First-principles data

| Crystal | Symmetry | Case | Method | Remark | Result | expt. |
|---|---|---|---|---|---|---|
| ScAlN2 | P4/mmm | -1.5% biaxial strain in the (100) plane | DFT (r2SCAN) | - | average volume per atom 9.8 Å³/atom | - |
| BSb | - | free-standing 2D crystal | DFT (PBEsol) | - | in-plane ⟨Y2D⟩ 88.94 N/m | - |
| SiGe5N8 | #6 | -0.75% axial strain in the [001] direction | HSE06@PBE | - | calculated direct band gap 4.082 eV | - |
| w-AlN | - | - | MACE-MPA-0 (machine-learned potential) | - | enthalpy of formation -1.46 eV per atom | formation enthalpy -318 kJ/mol (298 K, Kubaschewski thermochemical tables) |
| fcc Ni | - | - | PW91 | - | average DOS within approximately ±0.2 eV of the Fermi level 1.666 states/eV per atom; Fermi velocity averaged over the Fermi surface 2.847 10⁵ m/s; spin polarization near the Fermi level -79.30 %; maximum local spin moment 0.696 μ_B; direction-averaged Drude plasma frequency 7.048 eV; bulk resistivity × MFP, directional mean 4.182 10⁻¹⁶ Ω m² | ordered moment 0.62 μB (for Ni, neutron scattering), plasma energy 4.9 eV; Ni (Fm-3m): product of resistivity and mean free path 18.3 10⁻¹⁶ Ω m² (film, 295 K, by Fuchs' model, Fuchs-Sondheimer fit of resistivity against thickness) |
| TaNbC | #156 | +1.5% axial strain in the [0001] direction | PW91 | - | average DOS within approximately ±0.4 eV of the Fermi level 0.373 states/eV per atom | - |
| CoCu2 | I4/mmm | +1% biaxial strain in the (110) plane | MACE-MPA-0 (machine-learned potential) | - | energy difference ΔE with respect to the unstrained lattice 0.829 meV atom⁻¹; mean in-plane normal stress in the tension-positive convention 1.091 GPa | - |
| MoVN2 | #123 | - | AM05 | - | average DOS within approximately ±0.2 eV of the Fermi level 0.807 states/eV per atom; Fermi velocity averaged over the Fermi surface 3.989 10⁵ m/s | - |
| Ge3STe2 | P-3m1 | - | WC | doubtful: the gap is so narrow that the bands may be inverted | harmonic mean of the directional hole effective masses 0.018 mₑ | - |
| rutile MgF2 | - | under biaxial strain of -3.6% in the (001) plane, other dimensions fixed | PET-OMAD-S (machine-learned potential) | - | energy difference ΔE with respect to the unstrained lattice 21.88 meV atom⁻¹; mean in-plane normal stress in the tension-positive convention -9.671 GPa | - |
| Au2Ga2SeTe3 | #42 | - | DFT (PBEsol) | - | average volume per atom 23.4 Å³/atom | - |
| AgY2Ge2 | #127 | - | PET-OMat-S (machine-learned potential) | - | VRH shear modulus G 45.99 GPa; Hill Young's modulus EH 115.6 GPa; elastic constant C11 115.2 GPa; elastic constant C12 59.47 GPa; elastic constant C13 57.71 GPa; elastic constant C33 133.6 GPa | - |